Ga3Al5As8 (Pmm2); r2SCAN+SOC; computed largest spacing between adjacent energy levels near the Fermi level: 1.636 eV; computed energy separation between the highest filled and lowest empty states: 1.636 eV
TiS₃ (titanium trisulfide) (P2₁/m), substitutional lutetium on the titanium site (Lu(Ti)), 1-in-8 replacement; r2SCAN meta-GGA; computed largest spacing between adjacent energy levels near the Fermi level: 0.605 eV; computed energy separation between the highest filled and lowest empty states: 0.000 eV [experiment: undoped TiS3 (P21/m): band gap 1.0 eV]
chalcopyrite copper aluminum diselenide (I4̄2d), substitutional tantalum on the copper site (Ta(Cu)), 1-in-8 replacement; AM05; computed largest spacing between adjacent energy levels near the Fermi level: 0.582 eV; computed energy separation between the highest filled and lowest empty states: 0.000 eV [experiment: undoped CuAlSe2 (I-42d): band gap 2.67 eV (direct)]
Nb₄SnSe₈ (F4̄3m); PBE0; computed largest spacing between adjacent energy levels near the Fermi level: 0.735 eV; computed energy separation between the highest filled and lowest empty states: 0.403 eV
ordered Cd₀.₅Hg₀.₁₂₅Zn₀.₃₇₅Se (Cm), neutral selenium monovacancy (V(Se)) (site 5 of 8), supercell of 32 atoms; N12-SX; computed largest spacing between adjacent energy levels near the Fermi level: 1.576 eV; computed energy separation between the highest filled and lowest empty states: 1.576 eV
La₃YO₆ (R3̄); HSE06 hybrid DFT; computed largest spacing between adjacent energy levels near the Fermi level: 5.382 eV; computed energy separation between the highest filled and lowest empty states: 5.382 eV
Sr₂Hf₃O₈ (C2/m), substitutional phosphorus on the oxygen site (P(O)) (site 2 of 3), 1-in-16 replacement; HSE06 hybrid DFT; computed largest spacing between adjacent energy levels near the Fermi level: 2.112 eV; computed energy separation between the highest filled and lowest empty states: 1.728 eV; total spin moment m_s of the cell: 1 μB; largest on-site spin moment: 0.533 μB
ZrSiO4 (I41/amd), Bi substituting for Si, 1 in 8; HSE06 hybrid DFT; computed largest spacing between adjacent energy levels near the Fermi level: 2.558 eV; computed energy separation between the highest filled and lowest empty states: 1.567 eV; total spin moment m_s of the cell: 1 μB; largest on-site spin moment: 0.175 μB [experiment: undoped ZrSiO4 (body-centred tetragonal, I41/amd): band gap 6.5 eV (approximate)]
Sr₃ScRhO₆ (R3̄c); r2SCAN+D3(BJ)-ATM; computed largest spacing between adjacent energy levels near the Fermi level: 2.757 eV; computed energy separation between the highest filled and lowest empty states: 2.757 eV
MgGeP2 (I-42d), Bi substituting for Mg, 1 in 10; HSE06 hybrid DFT; computed largest spacing between adjacent energy levels near the Fermi level: 0.624 eV; computed energy separation between the highest filled and lowest empty states: 0.216 eV; total spin moment m_s of the cell: 1 μB; largest on-site spin moment: 0.199 μB [experiment: undoped MgGeP2 (sphalerite, F-43m): band gap 2.0 eV]
Nb₂Ir₂GaBi (Fdd2), substitutional cobalt on the iridium site (Co(Ir)), 1-in-8 replacement; r2SCAN meta-GGA; computed largest spacing between adjacent energy levels near the Fermi level: 0.661 eV; computed energy separation between the highest filled and lowest empty states: 0.661 eV
ordered Sr₀.₅Ca₀.₅AgAs (P3̄m1); HSE06 hybrid DFT; computed largest spacing between adjacent energy levels near the Fermi level: 0.387 eV; computed energy separation between the highest filled and lowest empty states: 0.387 eV
Cu2ZnSnO4 (C2/m), neutral Zn-on-Sn antisite, 32-atom cell; DFT-LDA; computed largest spacing between adjacent energy levels near the Fermi level: 0.572 eV; computed energy separation between the highest filled and lowest empty states: 0.000 eV
Cs2RbInI4 (P2/m); HISS; computed largest spacing between adjacent energy levels near the Fermi level: 3.842 eV; computed energy separation between the highest filled and lowest empty states: 3.842 eV
Cs2Zn3S4 (Ibam), neutral S vacancy, 36-atom cell; HSE06 hybrid DFT; computed largest spacing between adjacent energy levels near the Fermi level: 2.930 eV; computed energy separation between the highest filled and lowest empty states: 2.930 eV
ferroelectric lithium niobate; sX-LDA; computed largest spacing between adjacent energy levels near the Fermi level: 4.887 eV; computed energy separation between the highest filled and lowest empty states: 4.887 eV [experiment: optical gap 3.8 eV (single crystal, approximate, absorption edge at 330 nm)]